Calculated properties

HfZrPtS6 (space group P3m1), point defect V_S⁰ (site 1 of 6), supercell size: 36 atoms
functional: r2SCAN+D3(BJ)
avg. 1NN radial relaxation around the defect (+ outward, − inward): 0.061 angstrom
maximum host-atom displacement: 0.061 angstrom

BaPtIn3 (space group I4mm)
functional: v2-sregTM
density of states within about 0.2 eV of the Fermi energy: 0.511 states/eV per atom

MgZr3N4 (space group I4/mmm)
functional: MACE-MPA-0 (machine-learned potential)
formation enthalpy: -1.59 eV per atom

Co2WSi2 (space group I4/mmm)
functional: PBEsol
lowest Γ-point phonon frequency excluding acoustic modes (imaginary reported as negative): 103.2 cm⁻¹

Ga3AlSeTe5 (space group Cm), point defect Bi_Te (site 2 of 5), 1 out of 15
functional: revPBE0
remark: doubtful: the k-mesh, or the interpolation on it, may be too coarse
computed widest gap in the density of states around EF: 1.656 eV

Pb3Sn3SeTe5 (space group P2/m), (110) face, 7.7 Å thin film
functional: PBEsol
ionization potential (IP): 4.80 eV

Nb3Ge (space group Cmcm)
functional: r2SCAN
density of states within about 0.4 eV of the Fermi energy: 0.625 states/eV per atom

Pt2Ni3 (space group R-3m), point defect Pd_Pt, 1 out of 14
functional: PBEsol
ΔE_sub: 0.17 eV

V2In (space group I4/mmm), (110) face, 4.5 Å thin film
functional: TM
work function: 4.53 eV

Mg10SeSTe8 (space group C222)
functional: PBEsol
volume: 31.3 A^3/atom

SiTe2, point defect Sn_Si in a sheet, 1 out of 8
functional: BLYP
remark: doubtful
ionization potential (IP): 4.94 eV

HfNiAuAl (space group P-3m1), (10-10) face, 3.7 Å thin film
functional: WC
work function: 3.73 eV

Cd4SeTe2S (space group Pm)
functional: r2SCAN
reciprocal of the direction-averaged inverse hole effective mass: 0.215 m0
Hill-averaged shear modulus GH: 14.85 GPa
Hill-averaged Young's modulus: 40.26 GPa
enthalpy of mixing ΔH_mix from the Amm2 end members Cd4SeTe3 and Cd4SeS3: 26.23 meV atom⁻¹
Voigt-Reuss-Hill Poisson ratio ν_VRH: 0.355
polycrystalline longitudinal elastic wave velocity vl: 3.485 km/s

Ru2B3 (space group P63/mmc), point defect Au_Ru, 1 out of 16
functional: MS-B86bl
remark: doubtful: it includes the strain energy of another functional's geometry
ΔE_sub: 3.84 eV

MoVS2Se2 (space group P-6m2), point defect v_V⁰, relative to the pure elements, supercell of 24 atoms
functional: r2SCAN+D3(BJ)
remark: doubtful: the cell, or its vacuum, may be too small for this result
defect formation enthalpy ΔHf: 5.20 eV

Cu2WO4 (space group P-1), point defect Be_Cu (site 1 of 5), 1 out of 8
functional: DD-r2SCANH
remark: doubtful
computed widest gap in the density of states around EF: 1.450 eV
observed: undoped Cu2WO4 (P1): band gap 1.97 eV (powder, diffuse reflectance)

In2Ga4AlSb7 (space group Imm2), neutral In-on-Sb antisite (next to 1 Al and 3 Ga), 28-atom cell
functional: PBEsol
remark: doubtful
net spin magnetic moment per cell: 0.221 Bohr magnetons
largest local magnetic moment (spin contribution): 0.029 Bohr magnetons

CuAgBiO4 (space group P-1)
functional: HSE06
net spin moment: 0.14 μB/atom

gupeiite (Fe3Si), point defect Ti_Si, 1 out of 8
functional: PBEsol
remark: doubtful
net spin magnetic moment per cell: 38.3 Bohr magnetons

Na2InGaSe4 (space group I-4), (100) surface, 10.1 Å film
functional: r2SCAN
conduction band minimum below the vacuum level: 3.75 eV

paraguanajuatite (Bi2Se3), point defect Na_Bi, 1 out of 14
functional: r2SCAN+rVV10
computed widest gap in the density of states around EF: 0.817 eV
computed HOMO-LUMO gap: 0.018 eV
observed: undoped Bi2Se3 (rhombohedral alpha, R-3m): band gap 0.35 eV

TiPdAu (space group I4mm), (110) face, 9.4 Å thin film
functional: PET-OMAD-S (machine-learned potential)
surface energy γ: 1.57 J/m²

β-GaS (space group P63/mmc), point defect Al_S, 1 out of 16
functional: r2SCAN
remark: doubtful: it includes the strain energy of another functional's geometry
ΔE_sub: 4.34 eV

Ca2CdSb2 (space group Cmc21), (100) surface, 9.2 Å film
functional: BEEF-vdW
remark: doubtful: it includes the strain energy of another functional's geometry
surface energy γ: 0.74 J/m²

Ni3AuBi8 (space group R-3), (0001) surface, 3.7 Å film
functional: HISS
computed band-gap energy: 0.00 eV

Mo2Al (space group P-3m1), (10-11) face, 6.6 Å thin film
functional: PBEsol
density of states within about 0.2 eV of the Fermi energy: 0.650 states/eV per atom

3R-MoS2 (space group R3m), As substituting for S (site 1 of 2), 3.12% As
functional: HSE06+D3(BJ)
computed widest gap in the density of states around EF: 1.029 eV
computed HOMO-LUMO gap: 0.000 eV

Ir5Rh4 (space group Immm)
functional: PBEsol
remark: without LO-TO splitting
highest optical phonon frequency at Γ: 230 cm⁻¹

YRhZn (space group P31m), point defect Y_Zn⁰, relative to the pure elements, supercell of 27 atoms
functional: r2SCAN
defect formation enthalpy ΔHf: 0.47 eV

tungstenite (WS2) (space group P63/mmc), point defect Si_S, 1 out of 16
functional: r2SCAN+rVV10
ΔE_sub: 3.99 eV

VS2N3Cl2 (space group P-1), point defect v_N⁰ (next to 1 S and 1 V), relative to the pure elements, supercell of 32 atoms
functional: rVV10
defect formation enthalpy ΔHf: -0.13 eV

MgScZrIr (space group F-43m), (110) face, 9.4 Å thin film
functional: SCAN+rVV10
work function: 4.02 eV